[PET-OMAD-S (machine-learned potential)] CuAg2VTe4 (P-42m) (remark: doubtful: the cell and its end members may not have kept one structure): E_mix (ref. Cu3VTe4 and Ag3VTe4, both P-43m) = -1.924 meV per atom
[DFT (PBEsol)] Sr2AuO2I (R-3m): c33 = 82.16 GPa, c44 = 14.16 GPa, isotropic Poisson ratio (VRH) = 0.337, polycrystalline longitudinal sound velocity = 3.465 km/s, polycrystalline shear wave velocity = 1.720 km/s, Debye temperature from elastic wave velocities = 198.9 K
[DFT (PBEsol)] Ta2O5 (tantala) (Cmmm), under +3% shear between [001] and [100] (remark: without LO-TO splitting): top zone-centre optical mode = 855 cm^-1
[rVV10] W3Se2Te4 (P-6m2), [0001] axis strained uniaxially by -2.4% (remark: without LO-TO splitting): top zone-centre optical mode = 273 cm^-1
[SevenNet-0 (machine-learned potential)] Sr2BaAl (P4mm) (remark: without LO-TO splitting): top zone-centre optical mode = 163 cm^-1
[DFT (r2SCAN)] NiAs-type magnesium telluride, (11-20) in-plane biaxial strain of +3%: V/N = 27 Å^3/atom; vs measured: unstrained MgTe (P63mc): volume 33.00 Å³/atom (diffraction)
[PET-OMAD-S (machine-learned potential)] Ca3Zn2Ga (P4/mmm), +1% equibiaxial strain in (100), other strain components zero: lowest zone-centre optic mode frequency (negative when imaginary) = 81.34 cm^-1
[DFT (PBEsol)] Ag3NbSeTe3 (R3m): hole conductivity effective mass (directional harmonic mean) = 0.405 m_0, Hill shear modulus = 12.36 GPa, polycrystalline Young's modulus (Hill) = 31.75 GPa, c11 = 38.92 GPa, c12 = 14.80 GPa